DFT results

Mo4 Ta1 Ti1 (Cmmm) by DFT (PBEsol) -> bulk elastic modulus 236 GPa
Al1 Nb1 O6 Pb1 Sr1 (F-43m) by MACE-MPA-0 (machine-learned potential) -> bulk elastic modulus 162 GPa
Re1 Ta5 (P4/mmm) by DFT (PBEsol) -> bulk elastic modulus 234 GPa
AuBO2 (Cc) by MACE-MPA-0 (machine-learned potential) -> bulk elastic modulus 40 GPa
Hf1 K2 O6 Te1 (Fm-3m) by DFT (PBEsol) -> bulk elastic modulus 167 GPa
C1 Ga2 Re2 Y1 (P4/mmm) by DFT (PBEsol) -> bulk elastic modulus 192 GPa
Bi1 Li1 Na2 (P6_3/mmc) by DFT (PBEsol) -> bulk elastic modulus 21 GPa
Au3 Ga1 Mg4 (P4/mmm) by SevenNet-l3i5 (machine-learned potential) -> bulk elastic modulus 70 GPa
ordered Ta0.5Nb0.5C (Pmmn) by DFT (r2SCAN) -> bulk elastic modulus 324 GPa
Br1 Cd2 Cl1 F4 K2 (I4mm) by SevenNet-0 (machine-learned potential) -> bulk elastic modulus 24 GPa
CuAu-type copper indium telluride by PET-OMAD-S (machine-learned potential) -> bulk elastic modulus 48 GPa; vs expt.: CuInTe2 (I-42d): bulk modulus 45.4 GPa
Cu1 Ir3 (P4/mmm) by DFT (PBEsol) -> bulk elastic modulus 309 GPa
CaCu2 (Imma) by hybrid DFT (HSE06) -> bulk elastic modulus 53 GPa
tellurium (P3_121), under an applied pressure of 1.5 GPa by DFT (r2SCAN) -> bulk elastic modulus 30 GPa; vs expt.: Te (P3121) at ambient pressure: bulk modulus 23.3 GPa (298 K)
Mo3S3Se2Te (P3m1) by rVV10 -> bulk elastic modulus 47 GPa
Ta10MoW (C2/m) by DFT (PBEsol) -> bulk elastic modulus 220 GPa
In5GaN4As2 (P1) by DFT (PBEsol) -> bulk elastic modulus 102 GPa
Mg1 S1 Se2 Zn2 (Cm) by PET-MAD-S 1.6 (machine-learned potential) -> bulk elastic modulus 60 GPa
CoPdSn4 (P4/mmm) by hybrid DFT (HSE06) -> bulk elastic modulus 96 GPa
Cd2 In1 La3 (P4/mmm) by SevenNet-0 (machine-learned potential) -> bulk elastic modulus 44 GPa
Au2 Pd1 Zn1 (I-4m2) by DFT (PBEsol) -> bulk elastic modulus 170 GPa
Br1 Ca1 O6 Rh1 (P312) by SevenNet-0 (machine-learned potential) -> bulk elastic modulus 79 GPa
Mg1 O6 Zn5 (P31m) by DFT (PBEsol) -> bulk elastic modulus 140 GPa
Ge1 Pb1 Pt2 Zr2 (R3m) by SevenNet-0 (machine-learned potential) -> bulk elastic modulus 121 GPa
Cu1 Ge3 Sr1 (I4mm) by DFT (PBEsol) -> bulk elastic modulus 73 GPa
Hg5SeTe4 (I-4m2) by DFT (PBEsol) -> bulk elastic modulus 44 GPa
Nb2TaVC2 (Cm) by DFT (PBEsol) -> bulk elastic modulus 237 GPa
Lu1 Sb1 Te1 (I4/mmm) by MACE-MPA-0 (machine-learned potential) -> bulk elastic modulus 62 GPa
As4 Ga1 Sb3 (P-3m1) by DFT (r2SCAN) -> bulk elastic modulus 65 GPa
Au1 Cu1 Rh1 Zn1 (Pmmm) by DFT (PBEsol) -> bulk elastic modulus 184 GPa
K1 Li1 O1 (I4/mmm) by MACE-MPA-0 (machine-learned potential) -> bulk elastic modulus 25 GPa
Ag3 Co4 Ti1 (I4/mmm) by DFT (r2SCAN) (remark: doubtful) -> bulk elastic modulus 138 GPa